Task: estimate the r²SCAN+rVV10 result for SbBS in R-3m.
Answer: ρ_calc 5.156 g/cc, mean nearest-neighbour (NN) spacing 2.377 Å, lattice constant a 3.397 Å, unit-cell edge length c 31.83 Å and mean S-site bond distance (CN = 3) 2.583 Å

Q: What does HSE06 hybrid DFT give for V2Mn in I4/mmm, no. 139?
A: The computed band gap is 0.00 eV.

Q: What does DFT (PBEsol) give for CsGeO6I in P312, no. 149?
A: The Voigt–Reuss–Hill shear modulus is 26.88 GPa, the modulus of elasticity (Hill average) is 69.81 GPa, the elastic tensor component C11 is 160.5 GPa, the elastic tensor component C12 is 70.69 GPa, the elastic tensor component C13 is 18.32 GPa and the elastic tensor component C33 is 63.26 GPa.

Q: What does r2SCAN meta-GGA give for BaIn2O4 in P21/m, no. 11 (+1.6% (100) biaxial strain)?
A: The energy relative to the unstrained structure is 4.378 meV per atom and the average of the two in-plane principal stresses (tension taken as positive) is 2.935 GPa.

Q: What does r2SCAN meta-GGA give for ZrPd4Au4 in I4/mmm, no. 139?
A: The lattice constant a is 8.474 Å, the unit-cell edge length c is 4.168 Å, the ρ_calc is 14.48 g/cc and the mean nearest-neighbour (NN) spacing is 2.802 Å.

Task: estimate the HSE06 hybrid DFT result for Ni3P2 in P-4m2, no. 115.
Answer: formation energy per atom -0.41 eV/atom

Q: What does DFT (PBEsol) give for ScCr4C4 in I4/m, no. 87?
A: The formation energy per atom is -0.26 eV/atom.

Task: estimate the HSE12s result for Ga2STe2 in R-3m.
Answer: computed band gap 0.00 eV

Task: estimate the rev-vdW-DF2 result for boron phosphide in P63/mmc, no. 194 (ε_biax = +1.5% in the (0001) plane, all other strains zero).
Answer: CBM effective mass 0.55 m_0
As measured, unstrained BP (zincblende, F-43m) has an electron mass of 0.67 m_e (300 K).

Q: What does HSEsol give for Hf2TiSe6 in C2/m, no. 12?
A: The computed band gap is 0.59 eV.

Task: estimate the DFT (PBEsol) result for rock-salt yttrium nitride (-1.6% (110) biaxial strain).
Answer: energy relative to the unstrained structure 9.060 meV per atom and average of the two in-plane principal stresses (tension taken as positive) -6.423 GPa

Q: What does HSE06+D3 give for xenon difluoride in I4/mmm, no. 139 (ε_[001] = -0.75%, uniaxial)?
A: The computed Eg (direct) is 4.838 eV and the hole eff. mass (directional harmonic avg.) is 1.773 m_0.

Q: What does r2SCAN meta-GGA give for strontium copper tungstate in C2/m, no. 12?
A: The formation energy per atom is -2.52 eV/atom.

Q: What does rVV10 give for C4H6 in C2/m (-2.25% biaxial strain in the (001) plane)?
A: The energy relative to the unstrained structure is 0.552 meV per atom and the average of the two in-plane principal stresses (tension taken as positive) is -0.441 GPa.

Q: What does DFT-LDA give for GeS2 in I-42d (+1% biaxial strain in the (100) plane)?
A: The CBM effective mass is 0.69 m_0.

Q: What does SevenNet-l3i5 (machine-learned potential) give for SrCdF4 in I41/a, no. 88?
A: The volume is 15.7 Å³/atom.

Q: What does DFT (PBEsol) give for MoAu4 in C2/m, no. 12 (-1% (010) biaxial strain)?
A: The first-shell Mo bond distance (max.) is 2.872 Å and the relative change in the (010) interplanar spacing is 1.488 %.

Q: What does TPSS give for MnVB6 in Cm, no. 8?
A: The net spin moment is 0.12 μB/atom.

Q: What does SevenNet-0 (machine-learned potential) give for Hf2CrNi in P4/mmm, no. 123?
A: The Voigt–Reuss–Hill shear modulus is 28.74 GPa, the modulus of elasticity (Hill average) is 81.30 GPa, the elastic tensor component C11 is 237.8 GPa, the elastic tensor component C12 is 123.6 GPa, the elastic tensor component C13 is 124.3 GPa and the elastic tensor component C33 is 207.6 GPa.

Q: What does r2SCAN meta-GGA give for MnPd2Zn in Fm-3m, no. 225?
A: The volume is 14.6 Å³/atom.

Task: estimate the r²SCAN+rVV10 result for SnMo3S2Se6 in P3m1, no. 156.
Answer: DOS near EF (about ±0.4 eV) 0.179 states/eV per atom

Task: estimate the DFT (PBEsol) result for Mg2GeSe4 in Fd-3m.
Answer: volume 22.8 Å³/atom

Task: estimate the r2SCAN meta-GGA result for Sc7Ge2Te2 in Imm2, no. 44.
Answer: formation energy per atom -0.92 eV/atom

Task: estimate the r²SCAN+rVV10 result for Ag3TeO3F3 in R3.
Answer: CBM effective mass 0.25 m_0

Q: What does SCAN give for Mg2BeCd2HgS6 in Pm, no. 6?
A: The volume is 22.3 Å³/atom.

Task: estimate the SCAN+rVV10 result for yttrium fluoroselenide in C2/m, no. 12.
Answer: formation energy per atom -3.16 eV/atom

Task: estimate the r2SCAN meta-GGA result for Cu2Al2SiGeSe8 in C2, no. 5.
Answer: CBM effective mass 0.65 m_0

Q: What does PET-MAD-S 1.6 (machine-learned potential) give for cubic potassium hexachlorostannate in Fm-3m, no. 225 (ε_[110] = -2.25%, uniaxial)?
A: The volume is 27.5 Å³/atom.
When unstrained K2SnCl6 (Fm-3m) is measured, the volume is 27.45 Å³/atom (diffraction).

Task: estimate the r2SCAN meta-GGA result for Ga5Al3N5As3 in Pm, no. 6.
Answer: formation energy per atom -0.08 eV/atom

Task: estimate the r²SCAN+rVV10 result for Mo4SSe3Te4 in Cm, no. 8 ([010], [100] shear strain component = +3.6%).
Answer: computed band gap 0.65 eV

Task: estimate the HSE06 hybrid DFT result for CdSr2RhO5 in Immm, no. 71 (-2.25% (001) biaxial strain) (remark: doubtful: the k-mesh, or the interpolation on it, may be too coarse).
Answer: DOS near EF (about ±0.2 eV) 0.082 states/eV per atom

Q: What does DFT (PBEsol) give for BeMg2SeTe2 in Imm2, no. 44 (-2.4% (010) biaxial strain)?
A: The median of the energy distribution of optical transitions is 5.148 eV, the energy relative to the unstrained structure is 7.355 meV per atom and the average of the two in-plane principal stresses (tension taken as positive) is -1.797 GPa.